Calculated properties

* rhombohedral Al4C3 [R-3m], -3% biaxial strain in the (0001) plane: r2SCAN volume 10.8 Å³/atom; vs measured: unstrained Al4C3 (R-3m): volume = 11.42 Å³/atom (diffraction)
* V3BiSb [R-3m], +1% biaxial strain in the (0001) plane: PBEsol volume 17.9 Å³/atom
* B2NAs [P-4m2]: rVV10 volume 9.9 Å³/atom
* Al5GaN4As2 [P31m]: BLYP volume 15.1 Å³/atom
* CoPtCu6 [P-6m2], -1.5% biaxial strain in the (0001) plane: EAM (force field) volume 11.4 Å³/atom
* PbGeSeS3 [P1]: PBEsol volume 26.7 Å³/atom
* KLaHfNbO6 [F-43m], at 4.5 GPa: PBEsol volume 13.0 Å³/atom
* RuO2 [P42/mnm]: PBEsol volume 10.3 Å³/atom; vs measured: volume = 10.45 Å³/atom (diffraction)
* LaZn2Pt3 [Cmmm]: PET-OMat-S (machine-learned potential) volume 18.5 Å³/atom
* Ba2SrNb3O9 [P-3m1]: PBE volume 13.9 Å³/atom
* Sc2CH2 [I-4m2]: PET-OMat-S (machine-learned potential) volume 17.4 Å³/atom
* Rb5CuSe3 [P-62m], +2% biaxial strain in the (11-20) plane: PBE volume 42.4 Å³/atom
* Ge2Sn [Imm2]: r2SCAN volume 26.7 Å³/atom
* Zr3Bi [P63/mmc]: PBEsol volume 22.2 Å³/atom
* MgSnZn2O4 [C2/m]: r2SCAN volume 11.8 Å³/atom
* Al4N3P [P-6m2]: PBE+D3(BJ) volume 17.2 Å³/atom
* YCoNi4 [Cmmm]: PBEsol volume 13.1 Å³/atom
* PbZn2SeTe2 [Imm2]: PBEsol volume 31.1 Å³/atom
* BaZrO2 [R3m], -2% uniaxial strain along [0001]: rev-vdW-DF2 volume 20.5 Å³/atom
* Ca6SiGeO2 [Imm2], +0.8% uniaxial strain along [100]: PBE volume 21.4 Å³/atom
* PdNiSi4 [R-3m]: PBE volume 15.1 Å³/atom
* NiS [Fm-3m]: PBE volume 13.2 Å³/atom; vs measured: NiS (R3m): volume = 14.02 Å³/atom (diffraction)
* RuCo3Si8 [Cmmm]: GFN1-xTB (tight binding) volume 14.4 Å³/atom
* AlSb, -2.4% uniaxial strain along [110]: PBE+D3(BJ) volume 28.8 Å³/atom; vs measured: unstrained AlSb (F-43m): volume = 28.86 Å³/atom (diffraction)